Simulation summary

| crystal | space group | case | theory | remark | result | lab value |
|---|---|---|---|---|---|---|
| monoclinic MnPS4 | C2/m | - | r2SCAN+rVV10 | - | density 2.87 g/cm³; energy above competing phases 18 meV/atom; cohesive energy 3.76 eV/atom; states at Fermi level 0.18 per eV per atom | - |
| CuMn2NTe | P4/mmm | - | r²SCAN | - | formation energy -0.2 eV per atom | - |
| TlBi2O4Br | P4/mmm | - | r2SCANh | - | volume 17 Å³ per atom | - |
| monoclinic CrNb2S4 | Cc | - | r2SCAN+rVV10 | the magnetic order is undecided | largest atomic moment 3.24 μB; magnetisation 0.00 T; size of the spin polarisation at Fermi level 0.0 %; lead of parallel spins over the best other order 0.0 meV per magnetic atom | - |
| AcCuNb2O7 | P4/mmm | - | r²SCAN | - | formation energy -2.8 eV per atom | - |
| monoclinic KMgBr3 | Pm | - | r²SCAN | - | formation energy -1.8 eV per atom | - |
| trigonal LiY2CuSe4 | P3m1 | - | r²SCAN | - | volume 24 Å³ per atom | - |
| orthorhombic LaPtI | Pnma | - | PBE | - | theoretical least direct gap 1.26 eV | - |
| orthorhombic Li2MgSiS4 | Pmn2_1 | - | HSE06 | - | theoretical least direct gap 4.50 eV | - |
| tetragonal Ge2SiO6 | P4_2/mnm | - | r2SCAN+rVV10 | - | shear modulus 172 GPa; Young's modulus 427 GPa | - |
| tetragonal La2NiO4 | I4/mmm | - | r2SCAN+rVV10 | - | volume 13 Å³ per atom | volume = 13.61 Å³/atom (diffraction) |
| tetragonal Zr4SiTe2Cl2 | I4/mmm | - | r2SCAN+rVV10 | the magnetic order is undecided | largest atomic moment 0.29 μB; magnetisation 0.12 T; size of the spin polarisation at Fermi level 83 %; lead of parallel spins over the best other order 2.3 meV per magnetic atom | - |
| tetragonal K2Ag3InTe4 | P4_2/nnm | - | HSEsol | - | net magnetic moment 0.0 μB per atom | - |
| monoclinic Sc2(CN2)3 | C2/m | - | PBE | - | net magnetic moment 0.0 μB per atom | - |
| tetragonal KNaTl2S4 | P4/mcc | - | r²SCAN | - | net magnetic moment 0.0 μB per atom | - |
| Y2Hf2O7 | Ama2 | - | r²SCAN | - | density 7.59 g/cm³; energy above competing phases 34 meV/atom; cohesive energy 7.55 eV/atom | - |
| rhombohedral LiSc(CO3)2 | R-3 | - | r²SCAN | - | density 2.91 g/cm³; energy above competing phases -64 meV/atom; cohesive energy 6.04 eV/atom | - |
| orthorhombic YCo2Pb | Pmma | - | r²SCAN | - | volume 19 Å³ per atom | - |
| Cs3MnF7 | P4/mbm | - | r2SCAN+U | the magnetic order is undecided | net magnetic moment 0.3 μB per atom | - |
| orthorhombic MnCrTe2I | Pnma | transition: Curie | r2SCAN+rVV10 fit to orders, mean field | - | mean-field Curie temperature by the fit to orders 480 K | - |
| orthorhombic Mg3VO4 | Cmmm | - | r2SCAN+U | - | volume 10 Å³ per atom | - |
| hexagonal Ba2CaAl3Si3 | P6_3/mcm | - | r²SCAN | - | formation energy -0.4 eV per atom | - |
| monoclinic MnVF8 | C2/m | - | r2SCAN+U+rVV10 | - | largest atomic moment 3.16 μB; magnetisation 0.00 T; lead of parallel spins over the best other order -4 meV per magnetic atom | - |
| orthorhombic PbMn2O4 | Ama2 | - | r2SCAN+U+rVV10 | - | formation energy -1.8 eV per atom | - |
| orthorhombic RbOH | Cmc2_1 | - | r2SCAN+rVV10 | - | volume 15 Å³ per atom | - |
| monoclinic Mo8P5 | Pm | - | r²SCAN | - | centre of the filled Mo d states -3.03 eV | - |
| tetragonal BaPt(CN)4 | P4/mmm | - | r²SCAN | - | density 3.39 g/cm³; energy above competing phases 107 meV/atom; cohesive energy 6.01 eV/atom | - |
| hexagonal Sr2ZnPN | P6_3/mmc | - | r²SCAN | - | net magnetic moment 0.0 μB per atom | - |
| orthorhombic NaPbIF2 | Cmcm | - | HSE06+D3 | - | volume 21 Å³ per atom | - |
| RbBaAlF6 | F-43m | - | HSE06 | - | theoretical least direct gap 9.68 eV; density 4.32 g/cm³; energy above competing phases 12 meV/atom | - |
| rhombohedral CeNi3Cd2 | R3m | - | r²SCAN | - | formation energy -0.2 eV per atom | - |
| orthorhombic SrTaO2N | Ima2 | - | HSE06 | - | theoretical least direct gap 1.86 eV; density 8.02 g/cm³; energy above competing phases -36 meV/atom | SrTaO2N (I4/mcm): optical gap = 2.1 eV (powder, diffuse reflectance onset) |